{"formula": "TiRuAl", "sg": "Amm2", "case": "-3% strain applied along the [001] axis", "xc": "r2SCAN meta-GGA", "unit-cell parameter a [Å]": 8.083, "lattice parameter b [Å]": 5.271, "cell parameter along the c axis [Å]": 8.554, "mass per unit volume [g/cm^3]": 6.413, "mean nearest-neighbour (NN) spacing [Å]": 2.566, "d_min(Ti–first shell) [Å]": 2.728}
{"formula": "Mn2Hf3Si4", "sg": "C2/m", "case": "ε_biax = +1.5% in the (001) plane", "xc": "r2SCAN meta-GGA", "unit-cell parameter a [Å]": 9.786, "lattice parameter b [Å]": 4.042, "cell parameter along the c axis [Å]": 7.469, "mass per unit volume [g/cm^3]": 9.071, "mean nearest-neighbour (NN) spacing [Å]": 2.421, "d_min(Mn–first shell) [Å]": 2.255}
{"formula": "BaCu4P2", "sg": "R-3m", "xc": "r2SCAN meta-GGA", "unit-cell parameter a [Å]": 4.062, "cell parameter along the c axis [Å]": 24.43, "mass per unit volume [g/cm^3]": 6.471, "mean nearest-neighbour (NN) spacing [Å]": 2.475, "d_min(P–first shell) [Å]": 2.333, "maximum distance from P to its first-shell neighbors [Å]": 2.665}
{"formula": "ordered Mg0.4Zn0.6S0.4Te0.6", "sg": "R3m", "xc": "HSE06 hybrid DFT", "unit-cell parameter a [Å]": 4.213, "cell parameter along the c axis [Å]": 52.04, "mass per unit volume [g/cm^3]": 4.307, "mean nearest-neighbour (NN) spacing [Å]": 2.502, "d_min(S–first shell) [Å]": 2.345, "maximum distance from S to its first-shell neighbors [Å]": 2.521}
{"formula": "ordered TiBr1.5Cl0.5I", "sg": "Pm", "xc": "HSE06+D3", "unit-cell parameter a [Å]": 6.773, "lattice parameter b [Å]": 6.039, "cell parameter along the c axis [Å]": 6.954, "mass per unit volume [g/cm^3]": 4.059, "mean nearest-neighbour (NN) spacing [Å]": 2.540, "β (conventional cell) [degrees]": 116.0}
{"formula": "ordered ZrPtSn0.25Ge0.25Si0.5", "sg": "Pm", "xc": "HSE06 hybrid DFT", "unit-cell parameter a [Å]": 7.562, "lattice parameter b [Å]": 4.364, "cell parameter along the c axis [Å]": 7.566, "mass per unit volume [g/cm^3]": 9.826, "mean nearest-neighbour (NN) spacing [Å]": 2.628, "β (conventional cell) [degrees]": 109.5}
{"formula": "Y3Cu3AlIn2", "sg": "Amm2", "case": "ordered Amm2 structure with 67% unlike-atom pairs", "xc": "r2SCAN meta-GGA", "unit-cell parameter a [Å]": 3.916, "lattice parameter b [Å]": 12.80, "cell parameter along the c axis [Å]": 7.292, "mass per unit volume [g/cm^3]": 6.487, "mean nearest-neighbour (NN) spacing [Å]": 2.762}
{"formula": "hexagonal CsNiF3", "case": "ferromagnetic (0001) sheets with alternating magnetization", "xc": "r2SCAN meta-GGA", "unit-cell parameter a [Å]": 6.234, "cell parameter along the c axis [Å]": 5.202, "mass per unit volume [g/cm^3]": 4.716, "mean nearest-neighbour (NN) spacing [Å]": 2.234, "experiment": "CsNiF3 (hexagonal, P63/mmc): a = 6.236, c = 5.225 Å (298 K)"}
{"formula": "ordered Hf0.75Ti0.25Fe2", "sg": "R3m", "case": "ε_biax = +0.75% in the (10-10) plane", "xc": "DFT (PBEsol)", "remark": "doubtful", "unit-cell parameter a [Å]": 4.815, "cell parameter along the c axis [Å]": 23.83, "mass per unit volume [g/cm^3]": 10.65, "mean nearest-neighbour (NN) spacing [Å]": 2.541, "d_min(Hf–first shell) [Å]": 2.790, "maximum distance from Hf to its first-shell neighbors [Å]": 3.008}
{"formula": "LaAuGa6", "sg": "P4/mmm", "case": "ε_biax = -1.5% in the (001) plane", "xc": "r2SCAN meta-GGA", "unit-cell parameter a [Å]": 4.448, "cell parameter along the c axis [Å]": 7.820, "mass per unit volume [g/cm^3]": 8.094, "mean nearest-neighbour (NN) spacing [Å]": 2.645, "d_min(La–first shell) [Å]": 3.362, "maximum distance from La to its first-shell neighbors [Å]": 3.371}
{"formula": "Rb2SiH6", "sg": "Fm-3m", "xc": "HSE06 hybrid DFT", "unit-cell parameter a [Å]": 8.148, "mass per unit volume [g/cm^3]": 2.518, "mean nearest-neighbour (NN) spacing [Å]": 1.896, "d_min(Rb–first shell) [Å]": 2.913, "maximum distance from Rb to its first-shell neighbors [Å]": 2.913, "experiment": "a = 8.157 Å (powder X-ray diffraction)"}
{"formula": "PuGe2", "sg": "C2/c", "case": "+1.5% uniaxial strain along [001]", "xc": "DFT (PBEsol)", "remark": "doubtful: the cells may differ in a second way, such as a distortion that only some of them made, so their differences needn't come from the stated change", "unit-cell parameter a [Å]": 5.589, "lattice parameter b [Å]": 5.583, "mass per unit volume [g/cm^3]": 10.51, "mean nearest-neighbour (NN) spacing [Å]": 2.627, "d_min(Ge–first shell) [Å]": 2.430, "maximum distance from Ge to its first-shell neighbors [Å]": 2.530, "experiment": "unstrained PuGe2 (ThSi2 type, I41/amd): density = 10.98 g/cm³ (X-ray)"}
{"formula": "LaHgPb", "sg": "P63mc", "xc": "r2SCAN meta-GGA", "unit-cell parameter a [Å]": 5.166, "cell parameter along the c axis [Å]": 7.571, "mass per unit volume [g/cm^3]": 10.37, "mean nearest-neighbour (NN) spacing [Å]": 3.131}
{"formula": "Sn6Ge5Si", "sg": "P3m1", "case": "ε_biax = -2.4% in the (0001) plane", "xc": "r2SCAN meta-GGA", "unit-cell parameter a [Å]": 4.198, "cell parameter along the c axis [Å]": 21.69, "mass per unit volume [g/cm^3]": 5.537, "mean nearest-neighbour (NN) spacing [Å]": 2.590, "d_min(Ge–first shell) [Å]": 2.488, "maximum distance from Ge to its first-shell neighbors [Å]": 2.652}
{"formula": "Ag12In3Au", "sg": "Fmm2", "xc": "r2SCAN meta-GGA", "unit-cell parameter a [Å]": 9.608, "lattice parameter b [Å]": 11.88, "cell parameter along the c axis [Å]": 10.12, "mass per unit volume [g/cm^3]": 10.55, "mean nearest-neighbour (NN) spacing [Å]": 2.919}
{"formula": "SrYAgSe3", "sg": "Cmcm", "case": "+0.5% biaxial strain in the (100) plane", "xc": "r2SCAN meta-GGA", "unit-cell parameter a [Å]": 4.172, "lattice parameter b [Å]": 13.89, "cell parameter along the c axis [Å]": 10.76, "mass per unit volume [g/cm^3]": 5.553, "mean nearest-neighbour (NN) spacing [Å]": 2.745, "d_min(Y–first shell) [Å]": 2.911}
{"formula": "CoCuAs", "sg": "F-43m", "xc": "r2SCAN meta-GGA", "unit-cell parameter a [Å]": 5.485, "mass per unit volume [g/cm^3]": 7.945, "mean nearest-neighbour (NN) spacing [Å]": 2.375}
{"formula": "K2CdCl4", "sg": "C2/m", "xc": "DFT (PBEsol)", "unit-cell parameter a [Å]": 12.86, "lattice parameter b [Å]": 4.003, "cell parameter along the c axis [Å]": 8.194, "mass per unit volume [g/cm^3]": 2.958, "mean nearest-neighbour (NN) spacing [Å]": 2.753, "β (conventional cell) [degrees]": 117.8}
{"formula": "CaLa2HfO6", "sg": "P-6m2", "xc": "r2SCAN meta-GGA", "unit-cell parameter a [Å]": 3.849, "cell parameter along the c axis [Å]": 12.55, "mass per unit volume [g/cm^3]": 6.112, "mean nearest-neighbour (NN) spacing [Å]": 2.175}
{"formula": "VMo3", "sg": "Fm-3m", "case": "pressurized to 5 GPa", "xc": "r2SCAN meta-GGA", "unit-cell parameter a [Å]": 6.183, "mass per unit volume [g/cm^3]": 9.519, "mean nearest-neighbour (NN) spacing [Å]": 2.677, "d_min(Mo–first shell) [Å]": 2.677, "maximum distance from Mo to its first-shell neighbors [Å]": 2.677, "(V − V0)/V0 [%]": -1.858}
{"formula": "Sc2FeVO6", "sg": "R3", "case": "ε_biax = -2.4% in the (0001) plane", "xc": "r2SCAN meta-GGA", "unit-cell parameter a [Å]": 5.071, "mean nearest-neighbour (NN) spacing [Å]": 1.962}
{"formula": "tetragonal CaTiO3 perovskite", "case": "ε_biax = -4.5% in the (001) plane", "xc": "r2SCAN meta-GGA", "unit-cell parameter a [Å]": 5.131, "cell parameter along the c axis [Å]": 8.045, "mass per unit volume [g/cm^3]": 4.264, "mean nearest-neighbour (NN) spacing [Å]": 2.012, "d_min(Ti–first shell) [Å]": 1.884, "maximum distance from Ti to its first-shell neighbors [Å]": 2.011, "experiment": "unstrained CaTiO3 (perovskite, Pnma): density = 3.98 g/cm³; unstrained CaTiO3 (tetragonal I4/mcm): a = 5.498, c = 7.783 Å (high-temperature phase, above 1498 K transition)"}
{"formula": "WCo5", "sg": "Cmmm", "case": "+2.4% biaxial strain in the (001) plane", "xc": "DFT (PBEsol)", "unit-cell parameter a [Å]": 3.612, "lattice parameter b [Å]": 10.76, "cell parameter along the c axis [Å]": 3.438, "mass per unit volume [g/cm^3]": 11.89, "mean nearest-neighbour (NN) spacing [Å]": 2.449, "d_min(Co–first shell) [Å]": 2.427}
{"formula": "ordered In0.875Ga0.125Sb0.625As0.375", "sg": "P3m1", "xc": "r2SCAN meta-GGA", "unit-cell parameter a [Å]": 4.476, "cell parameter along the c axis [Å]": 29.52, "mass per unit volume [g/cm^3]": 5.535, "mean nearest-neighbour (NN) spacing [Å]": 2.714, "d_min(Ga–first shell) [Å]": 2.668, "maximum distance from Ga to its first-shell neighbors [Å]": 2.677}